We ran RPA@r²SCAN on CaMgSe₂ (P4̄m2, No. 115) and found that its formation energy referenced to the F4̄3m phases of MgSe and CaSe is 34.03 meV atom⁻¹.
We ran PBEsol on S₂Sn (Fd3̄m, No. 227) (-3.6% strain along [001], no Poisson relaxation) and found that its E_strained − E_unstrained is 6.507 meV atom⁻¹ and its uniaxial tensile stress (negative in compression) is -2.555 GPa.
We ran BEEF-vdW on MgPt3Se8 (R-3m) and found that its mean atomic volume is 23 A^3/atom.
We ran HSE06 on high-pressure clinoenstatite (MgO₃Si) (C2/c, No. 15) and found that its minimum optical phonon frequency ω_min at the Γ point (imaginary modes negative) is 158.4 cm⁻¹.
We ran r2SCAN on Ba2CuAuO4 (P4/mmm) (-3% biaxial strain in the (100) plane, other dimensions held) (remark: without LO-TO splitting) and found that its ω_max(Γ) is 659 cm⁻¹.
We ran PET-MAD-S 1.6 (machine-learned potential) on ordered Ga₀.₂Al₀.₈As (Cm, No. 8) and found that its mean atomic volume is 23 A^3/atom.
When AlGaIn₃P₅ (R3m, No. 160) is calculated with vdW-DF, the CBM effective mass is 0.12 m0.
When ordered InP₀.₈Sb₀.₂ (I4̄m2, No. 119) is calculated with PBEsol, the minimum optical phonon frequency ω_min at the Γ point (imaginary modes negative) is 35.81 cm⁻¹, the isotropic average of the lattice thermal conductivity tensor at room temperature is 13.12 W m⁻¹ K⁻¹, the κ_lat ⊥ c at room temperature is 15.69 W m⁻¹ K⁻¹ and the isotopically pure lattice thermal conductivity κ_pure at room temperature, averaged over x, y and z is 13.17 W m⁻¹ K⁻¹.
We ran optPBE-vdW on Nb₃S₅Se (R3, No. 146) and found that its density of states N(E) averaged over approximately E_F ± 0.2 eV is 0.630 states/eV per atom.
We ran HSE06 on GaAlB2Sb4 (Pmm2) (+1% biaxial strain in the (001) plane) and found that its theoretical electronic band gap is 0.5 eV.
We ran PBEsol on Sc2RuMg2 (I4/mmm) and found that its density of states N(E) averaged over approximately E_F ± 0.2 eV is 0.485 states/eV per atom, its shear modulus (VRH average) is 36.47 GPa, its VRH Young's modulus is 91.91 GPa, its C11 is 163.2 GPa, its C12 is 25.30 GPa and its C13 is 45.61 GPa.
When Pb₃S₄Sb₂Te₂ (R3̄m, No. 166) is calculated with HISS+SOC, the theoretical electronic band gap is 0.3 eV.
When AsBaHHg (P4/nmm, No. 129) is calculated with HSE03 (remark: doubtful: it relaxed to a cell whose proportions differ from the given one's by over 8%), the minimum optical phonon frequency ω_min at the Γ point (imaginary modes negative) is 13.77 cm⁻¹.
We ran PBEsol on CsNbS₂ (P6̄m2, No. 187) and found that its mean atomic volume is 22 A^3/atom.
We ran optPBE-vdW on GePdTa (P6̄2m, No. 189) and found that its density of states N(E) averaged over approximately E_F ± 0.2 eV is 0.827 states/eV per atom.
When dhcp Pd (uniaxial strain ∥ [112̄0]: +1.6%) is calculated with r2SCAN, the mean transverse strain ε_trans is -0.706 %.
We ran r2SCAN on Se₄SnZn₂ (I4̄, No. 82) (remark: doubtful) and found that its static dielectric constant is 10.
When AlAs₂Ga₃InSb₃ (Cm, No. 8) (pressure: 6 GPa) is calculated with PET-MAD-S 1.6 (machine-learned potential), the minimum optical phonon frequency ω_min at the Γ point (imaginary modes negative) is 35.10 cm⁻¹.
We ran r2SCAN on SrCa3Au4Sb4 (Fmm2) and found that its crystallographic density D_x is 7.626 g/cm3, its average nearest-neighbor distance is 2.912 Å, its length of lattice vector a is 8.755 Å, its lattice constant b is 9.238 Å, its c is 15.97 Å and its mean bond length at the Sr site for 12-fold coordination is 3.461 Å.
We ran HSE06 on GaSb (Fm-3m) (remark: without LO-TO splitting) and found that its ω_max(Γ) is 114 cm⁻¹. Experiment gives GaSb (zinc blende, F-43m) a highest zone-centre phonon of 225.6 cm⁻¹ (Raman scattering).
We ran r2SCAN on Au₂Ta (I4/mmm, No. 139) and found that its E_form is 0.0 eV per atom.
We ran LDA on O₂PbV (R3̄m, No. 166) (uniaxial strain ∥ [112̄0]: +2%) and found that its density of states N(E) averaged over approximately E_F ± 0.2 eV is 0.909 states/eV per atom, its Fermi-surface average of v_F is 2.280 10⁵ m/s, its spin polarization ratio near the Fermi energy is 87.97 % and its maximum atom-resolved spin moment is 1.488 Bohr magnetons.
When AlMoTi₄ (P4/mmm, No. 123) is calculated with PBEsol, the ρλ along the c-axis is 48.89 10⁻¹⁶ Ω m².
We ran r2SCAN on La4NiAl3 (Pmm2) (on the lattice of La4NiGa3) (remark: without LO-TO splitting) and found that its ω_max(Γ) is 358 cm⁻¹.